{"compound": "RuNb2Si2", "space_group": "P4/mbm", "method": "rev-vdW-DF2", "remark": "doubtful: it includes the strain energy of another functional's geometry", "enthalpy of formation [eV atom⁻¹]": -0.6}
{"compound": "cubic aluminum antimonide", "method": "HSE06 hybrid DFT", "bulk modulus K [GPa]": 56, "observed": "bulk modulus 58.2 GPa"}